Simulation summary

- (010)-oriented CoCuV surface [Imm2], t_film = 7.0 Å: GGA-PBEsol surface energy σ 3.08 J m⁻²
- fcc Cu: r²SCAN length of lattice vector a 3.579 angstrom [measured: a = 3.615 Å (fcc)]
- Ga₂SeTe [Cm], 2D sheet, 1 monolayer: PBE+D3(BJ) (remark: doubtful) E_vac − E_CBM 3.96 eV
- MoTa [Cmmm], neutral vacancy on the molybdenum sublattice (V_Mo), 32-atom simulation cell, Ta-rich chemical potentials: r2SCAN+SOC (remark: doubtful: it includes the strain energy of another functional's geometry) E_form 3.63 eV
- (100)-oriented beta-NaFeO2-type MgN₂Si surface, t_film = 13.3 Å: HSE06@PBE E_vac − E_CBM 2.22 eV
- ilmenite-type MgSnO3 [R-3], (11-20) surface, 8.0 Å film: revPBE+D3(BJ) ionization potential (IP) 6.39 eV
- IK [Fm-3m], neutral native iodine interstitial (Iᵢ), cell size N_atoms = 32: GGA-PBEsol total spin moment per cell 1 μB, maximum spin magnetic moment on a single atom 0.299 μB
- (010)-oriented beta-Ag₂Te surface, t_film = 6.6 Å: revPBE ionization potential (IP) 4.63 eV
- BiF₆K [P4₂/mcm]: DFT-LDA (remark: doubtful: it relaxed to a cell whose proportions differ from the given one's by over 8%) V/N 15.9 Å3/atom [measured: BiF6K (P-4c2): volume 17.33 Å³/atom (diffraction)]
- Mn₂MoSi [Fm-3m], neutral vacancy on the silicon sublattice (V_Si), cell size N_atoms = 32: rev-vdW-DF2 (remark: doubtful) mean density of states in a window of roughly ±0.4 eV centred on EF 0.704 states/eV per atom
- Al₇Cu [R-3m]: PET-OMAD-S (machine-learned potential) V/N 15.5 Å3/atom
- (100)-oriented AlGa₂P₂Sb surface [I-4m2], t_film = 8.1 Å: PET-OMAD-S (machine-learned potential) surface energy σ 0.72 J m⁻²
- WMo3N2 [Imm2], (100) surface, 8.4 Å film: PET-OMAD-S (machine-learned potential) surface energy σ 2.00 J m⁻²
- (11-20)-oriented O3-CoNaO₂ surface, t_film = 8.7 Å: PBE+U computed band gap Eg 0.85 eV
- In2Ga2PAs3 [Pmm2], neutral As vacancy (site 1 of 3), 32-atom cell: GGA-PBE average outward breathing displacement of the defect's nearest neighbours -0.091 angstrom, greatest distance moved by any host atom 0.567 angstrom
- HfSnS4 [C2/m], sheet, 2 layers: PBE+D3(BJ) cleaving energy 0.36 J m⁻²
- (11-20)-oriented BaCaF₄ surface [R-3m], t_film = 4.2 Å: GGA-PBE computed minimum direct energy gap 5.739 eV
- rutile O₂Sn [P4₂/mnm], neutral vacancy on the tin sublattice (V_Sn), 24-atom simulation cell, O-rich chemical potentials: SevenNet-0 (machine-learned potential) E_form 6.57 eV
- PtSe₈Sn₃ [R-3m]: r²SCAN (remark: doubtful: it includes the strain energy of another functional's geometry) E_f -0.45 eV/atom
- MgO₅Zn₄ [R3m], neutral vacancy on the oxygen sublattice (V_O) (site 4 of 5), 30-atom supercell, referenced to the pure elements: r²SCAN E_form 4.15 eV
- CoNi3Si8 [Pmmm], neutral Si vacancy (next to 1 Co and 3 Ni), 24-atom cell: DFT-LDA average outward breathing displacement of the defect's nearest neighbours 0.033 angstrom, greatest distance moved by any host atom 0.061 angstrom
- Cd₄Se₄TeZn [Cm]: GGA-PBE length of lattice vector a 7.580 angstrom, b-axis lattice constant 4.376 angstrom, unit-cell parameter c 18.14 angstrom
- Cl₆CsKSn [F-43m]: GGA-PBE incompressibility 10 GPa
- CoFe₃ [Cmmm]: GGA-PBEsol mean density of states in a window of roughly ±0.2 eV centred on EF 0.751 states/eV per atom, average Fermi velocity 3.489 10⁵ m/s, spin polarisation near the Fermi level -11.32 %, maximum spin magnetic moment on a single atom 2.541 μB